DFT results

Calculations on PbSiO<sub>4</sub> in I-4 with DFT (PBE) (remark: without LO-TO splitting) yield a maximum zone-center phonon frequency (no LO-TO splitting) of 863 cm-1. With PET-OMat-S+D3(BJ) (machine-learned potential), we obtain for ordered YSc<sub>0.5</sub>In<sub>0.5</sub>N<sub>2</sub> in R3m (remark: without LO-TO splitting) a maximum zone-center phonon frequency (no LO-TO splitting) of 592 cm-1. Calculations on ordered GeZr<sub>0.5</sub>Ti<sub>0.5</sub>O<sub>3</sub> in I4mm with DFT-LDA (remark: without LO-TO splitting) yield a maximum zone-center phonon frequency (no LO-TO splitting) of 856 cm-1. Calculations on ordered AlP<sub>0.5</sub>As<sub>0.5</sub> in R3m (on the lattice of Ga2PAs) with GFN1-xTB (tight binding) (remark: without LO-TO splitting) yield a maximum zone-center phonon frequency (no LO-TO splitting) of 344 cm-1. Calculations on ordered In<sub>1.5</sub>Al<sub>0.5</sub>NSb in Pmm2 with PET-OMAD-S (machine-learned potential) (remark: without LO-TO splitting) yield a maximum zone-center phonon frequency (no LO-TO splitting) of 676 cm-1. Measurements on unstrained PbSe (Fm-3m) find a zone-centre TO phonon of 44 cm⁻¹ (300 K). With PET-OMat-S (machine-learned potential), we obtain for rock-salt PbSe in Fm-3m (-0.8% biaxial strain in the (001) plane) (remark: without LO-TO splitting) a maximum zone-center phonon frequency (no LO-TO splitting) of 41 cm-1. Calculations on RuNbN2 in P4/mmm (at 9 GPa) with DFT (PBE) (remark: without LO-TO splitting) yield a maximum zone-center phonon frequency (no LO-TO splitting) of 488 cm-1. With PET-MAD-S 1.6 (machine-learned potential), we obtain for CuSn<sub>4</sub> in Ccce (remark: doubtful: it relaxed to a cell whose proportions differ from the given one's by over 8%; without LO-TO splitting) a maximum zone-center phonon frequency (no LO-TO splitting) of 158 cm-1. With EAM (force field), we obtain for B2 CoAl (+2% biaxial strain in the (001) plane) (remark: without LO-TO splitting) a maximum zone-center phonon frequency (no LO-TO splitting) of 283 cm-1. Calculations on Ca2AuAs in Fm-3m (+3% biaxial strain in the (110) plane, other dimensions held) with DFT (PBEsol) (remark: without LO-TO splitting) yield a maximum zone-center phonon frequency (no LO-TO splitting) of 185 cm-1. With PBE+D3(BJ), we obtain for Pt<sub>3</sub>S<sub>2</sub>Se<sub>4</sub> in C2/m (-2.4% biaxial strain in the (001) plane, other dimensions held) (remark: without LO-TO splitting) a maximum zone-center phonon frequency (no LO-TO splitting) of 329 cm-1. With DFT (PBEsol), we obtain for CSi<sub>3</sub> in P3m1 (remark: without LO-TO splitting) a maximum zone-center phonon frequency (no LO-TO splitting) of 740 cm-1. With PET-OMat-S (machine-learned potential), we obtain for InGaN2 in P3m1 (remark: without LO-TO splitting) a maximum zone-center phonon frequency (no LO-TO splitting) of 621 cm-1. Calculations on HfTiS4 in Cmmm with PET-OMAD-S (machine-learned potential) (remark: without LO-TO splitting) yield a maximum zone-center phonon frequency (no LO-TO splitting) of 408 cm-1. Experiment gives NaNO3 (R-3c) a highest zone-centre phonon of 1384 cm⁻¹ (powder, film, micro-Raman). Calculations on NaNO<sub>3</sub> in R32 with DFT (PBE) (remark: without LO-TO splitting) yield a maximum zone-center phonon frequency (no LO-TO splitting) of 1339 cm-1. With DFT (PBE), we obtain for hcp Li (+2% uniaxial strain along [11-20], other dimensions held) (remark: without LO-TO splitting) a maximum zone-center phonon frequency (no LO-TO splitting) of 296 cm-1. With PET-OMAD-S+D3(BJ) (machine-learned potential), we obtain for ordered Mg<sub>0.25</sub>Cd<sub>0.25</sub>Zn<sub>0.5</sub>Se in Pm (remark: without LO-TO splitting) a maximum zone-center phonon frequency (no LO-TO splitting) of 308 cm-1. With MEAM (force field), we obtain for MnFe2Co2 in Imm2 (remark: without LO-TO splitting) a maximum zone-center phonon frequency (no LO-TO splitting) of 275 cm-1. Calculations on HfTaN<sub>2</sub> in P-6m2 (at 8 GPa) with DFT (PBEsol) (remark: without LO-TO splitting) yield a maximum zone-center phonon frequency (no LO-TO splitting) of 692 cm-1. When YVO4 (I41/amd) is measured, the highest zone-centre phonon is 891 cm⁻¹ (powder, FT-Raman). With PET-OMAD-S (machine-learned potential), we obtain for YVO<sub>4</sub> in I4<sub>1</sub>/amd (remark: without LO-TO splitting) a maximum zone-center phonon frequency (no LO-TO splitting) of 889 cm-1. Calculations on GeBi<sub>3</sub>SbS<sub>7</sub> in P3m1 with DFT-LDA (remark: without LO-TO splitting) yield a maximum zone-center phonon frequency (no LO-TO splitting) of 275 cm-1. With PET-OMat-S (machine-learned potential), we obtain for ordered Ga<sub>0.5</sub>Al<sub>0.5</sub>Sb in P3m1 (-1.5% biaxial strain in the (11-20) plane) (remark: without LO-TO splitting) a maximum zone-center phonon frequency (no LO-TO splitting) of 313 cm-1. With MACE-MPA-0 (machine-learned potential), we obtain for TiCoCu<sub>2</sub> in P4mm (remark: without LO-TO splitting) a maximum zone-center phonon frequency (no LO-TO splitting) of 244 cm-1. Calculations on PbSiCSn in P3m1 with PET-MAD-S 1.6 (machine-learned potential) (remark: without LO-TO splitting) yield a maximum zone-center phonon frequency (no LO-TO splitting) of 799 cm-1. With MACE-MPA-0+D3(BJ) (machine-learned potential), we obtain for LiCH<sub>3</sub>O<sub>3</sub> in Pna2<sub>1</sub> (-1% biaxial strain in the (001) plane) (remark: without LO-TO splitting) a maximum zone-center phonon frequency (no LO-TO splitting) of 3424 cm-1. Calculations on MgTaNbO<sub>6</sub> in P-42<sub>1</sub>m with MACE-MPA-0 (machine-learned potential) (remark: without LO-TO splitting) yield a maximum zone-center phonon frequency (no LO-TO splitting) of 855 cm-1. Calculations on Sn<sub>2</sub>NCl in R-3m with PET-OMAD-S (machine-learned potential) (remark: without LO-TO splitting) yield a maximum zone-center phonon frequency (no LO-TO splitting) of 198 cm-1. Calculations on AgCuSnBi in Pmm2 with PET-OMat-S (machine-learned potential) (remark: without LO-TO splitting) yield a maximum zone-center phonon frequency (no LO-TO splitting) of 196 cm-1. When unstrained Cu3TeS3Cl (R3m) is measured, the highest zone-centre phonon is 359 cm⁻¹ (powder, Raman). With DFT (PBE), we obtain for Cu<sub>3</sub>TeS<sub>3</sub>Cl in R3m (-0.8% biaxial strain in the (0001) plane) (remark: without LO-TO splitting) a maximum zone-center phonon frequency (no LO-TO splitting) of 341 cm-1. Calculations on Rb2PtF6 in P-3m1 (on the lattice of K2PtF6) with DFT (PBE) (remark: without LO-TO splitting) yield a maximum zone-center phonon frequency (no LO-TO splitting) of 567 cm-1. Calculations on ErReAg4 in F-43m with PET-OMat-S (machine-learned potential) (remark: without LO-TO splitting) yield a maximum zone-center phonon frequency (no LO-TO splitting) of 271 cm-1. With SevenNet-0 (machine-learned potential), we obtain for B2 YZn in Pm-3m (remark: without LO-TO splitting) a maximum zone-center phonon frequency (no LO-TO splitting) of 110 cm-1.